DFT results

[TM] AlC3Nb4 in P63/mmc: density of states within about 0.4 eV of the Fermi level = 0.315 states/eV per atom
[DFT-PBEsol] MnPt3Si4Sr2 in P-4m2: density of states within about 0.4 eV of the Fermi level = 0.548 states/eV per atom, spin polarisation near the Fermi level = -6.43 %, shear modulus (Hill average) = 42.32 GPa, Young's modulus (Hill average) = 111.0 GPa, elastic constant C11 = 153.2 GPa, elastic constant C12 = 35.70 GPa
[rev-vdW-DF2] ordered SrSi0.25Ge0.75 in Pmm2, germanium-site aluminum (Al_Ge) (site 1 of 3), substitution level 1/12: density of states within about 0.4 eV of the Fermi level = 0.398 states/eV per atom
[DFT (LDA)] Hf2Zr4Si3 in Amm2: density of states within about 0.4 eV of the Fermi level = 0.735 states/eV per atom, energy of mixing from Hf2Si and Zr2Si in the P-62m structure = -24.39 meV/atom
[MS0] Al6Ga2Sr in P4/mmm, aluminum-site silicon (Si_Al) (site 2 of 3), substitution level 1/24: density of states within about 0.4 eV of the Fermi level = 0.424 states/eV per atom
[DFT-HSE06] Al5LaY4 in P4/mmm: density of states within about 0.4 eV of the Fermi level = 0.338 states/eV per atom
[DFT (LDA)] AlB2-type B2Mg, magnesium-site niobium (Nb_Mg), dopant: Nb, 25%: density of states within about 0.4 eV of the Fermi level = 0.292 states/eV per atom
[r2SCAN+rVV10] MnNi3 in P63/mmc: density of states within about 0.4 eV of the Fermi level = 0.680 states/eV per atom, spin polarisation near the Fermi level = -44.99 %, largest spin moment on one atom = 3.639 μB; vs experiment: MnNi3 (Pm-3m): ordered moment 3.5 μB (for Mn, roughly)
[DFT-PBEsol] B2 FeSi, iron-site rhenium (Re_Fe), substitution level 1/16: density of states within about 0.4 eV of the Fermi level = 0.292 states/eV per atom
[DFT-r2SCAN] CaPb3 in Pm-3m, neutral calcium vacancy (V_Ca), 32 atoms/cell (remark: doubtful): density of states within about 0.4 eV of the Fermi level = 0.521 states/eV per atom
[DFT-r2SCAN] TiTa6Nb2 in P-3m1, Hf substituting for Nb, 1 in 8: density of states within about 0.4 eV of the Fermi level = 1.331 states/eV per atom
[DFT-PBEsol] CuGaMn in P63/mmc, copper-site gold (Au_Cu), substitution level 1/12: density of states within about 0.4 eV of the Fermi level = 0.579 states/eV per atom, spin polarisation near the Fermi level = -31.54 %, net spin moment of the cell = 34.71 μB, largest spin moment on one atom = 2.990 μB
[DFT-PBEsol] MnFe5Co2 in I4/mmm, neutral Mn vacancy, 32-atom cell: density of states within about 0.4 eV of the Fermi level = 0.955 states/eV per atom, spin polarisation near the Fermi level = 14.11 %, net spin moment of the cell = 66.31 μB, largest spin moment on one atom = 2.634 μB
[DFT-r2SCAN] RuNi5 in Pmmn: density of states within about 0.4 eV of the Fermi level = 0.956 states/eV per atom, spin polarisation near the Fermi level = -49.16 %, largest spin moment on one atom = 1.607 μB
[BEEF-vdW] awaruite (FeNi3): density of states within about 0.4 eV of the Fermi level = 0.865 states/eV per atom, spin polarisation near the Fermi level = -63.48 %, largest spin moment on one atom = 2.855 μB; vs experiment: ordered moment 3.1 μB (single crystal, for Fe, 300 K, atomically ordered, neutron scattering)
[DFT-PBEsol] Ga2IrRuSr in I-4m2, neutral iridium-on-gallium antisite (Ir_Ga), 25 atoms/cell (remark: doubtful: the average over energy may be far from the value at the Fermi level itself, and can even change the other way): density of states within about 0.4 eV of the Fermi level = 0.733 states/eV per atom